Calculated properties

According to r²SCAN, RbMg4As3 in P4/mmm has a volume of 26.2 Å³ per atom.
At the rVV10 level, Cu3Au-type PtCu3 (under uniaxial strain of +1.5% in the [110] direction) shows a volume of 13.3 Å³ per atom.
According to r²SCAN+rVV10, Sc2TaMn2 in Cmmm (remark: doubtful) has a volume of 17.9 Å³ per atom.
At the EAM (force field) level, NiAgAl2 in Fm-3m shows a volume of 15.9 Å³ per atom.
At the r²SCAN+SOC level, Y3ScGeBiSe2 in Pm shows a volume of 25.5 Å³ per atom.
According to GGA-PBEsol, PbSn2ZnS4 in P2/m has a volume of 22.2 Å³ per atom.
At the SOGGA11 level, Zr6MnSn2 in P-62m shows a volume of 22.2 Å³ per atom.
According to HSE06+D3(BJ), CrIrTe in Cmcm (at 2 GPa) has a volume of 17.9 Å³ per atom.
According to GGA-PBEsol, TaNbAu8Ag2 in P4/mmm has a volume of 16.9 Å³ per atom.
According to GGA-PBEsol, Cu2ZnGeS3Te in P1 has a volume of 20.2 Å³ per atom.
According to r²SCAN, Fe2PtAl3 in P4/mmm (under uniaxial strain of +1% in the [100] direction) has a volume of 12.3 Å³ per atom.
According to r²SCAN+D3(BJ)-ATM, C4H6N2O4 in P-1 (at 3 GPa) has a volume of 7.8 Å³ per atom. Experimentally, C4H6N2O4 (P-1) at ambient pressure has a volume of 9.08 Å³/atom (150 K, diffraction).
According to rev-vdW-DF2, IF5 in Cmc2_1 (at 1 GPa) has a volume of 15.1 Å³ per atom. Experiment gives IF5 (C2/c) at ambient pressure a volume of 15.91 Å³/atom (diffraction).
According to r²SCAN+D3(BJ), H8TiN2F6 in P-3m1 (at 3 GPa) has a volume of 7.5 Å³ per atom. As measured, H8TiN2F6 (P-3m1) at ambient pressure has a volume of 8.39 Å³/atom (diffraction).
According to HSE06+D3, Hf2Te3SCl4 in Cm has a volume of 27.6 Å³ per atom.
According to GGA-PBEsol, CoNiW2P4 in P-3m1 has a volume of 13.1 Å³ per atom.
At the HSE level, Rb2AuRhF6 in Fm-3m shows a volume of 17.3 Å³ per atom.
According to r²SCAN, Rh4AuMg3 in Cmmm has a volume of 14.9 Å³ per atom.
At the MACE-MPA-0 (machine-learned potential) level, Li2InBiBr6 in R-3 shows a volume of 34.4 Å³ per atom.
At the GGA-PBEsol level, L12 Fe3Ga in Pm-3m shows a volume of 11.7 Å³ per atom. In the lab, it shows a volume of 12.67 Å³/atom (diffraction).
According to SevenNet-0 (machine-learned potential), ScPt2Ga7 in I4/mmm (-2.4% equibiaxial strain in (110)) has a volume of 17.8 Å³ per atom.
At the r²SCAN+D3(BJ) level, C12H4F4Cl2O2 in P-1 (at 2 GPa) shows a volume of 10.9 Å³ per atom.
At the HSE level, Sc2GeO4 in Fd-3m shows a volume of 13.2 Å³ per atom.
According to HISS, Nb4Cu3 in P6/mmm has a volume of 15.2 Å³ per atom.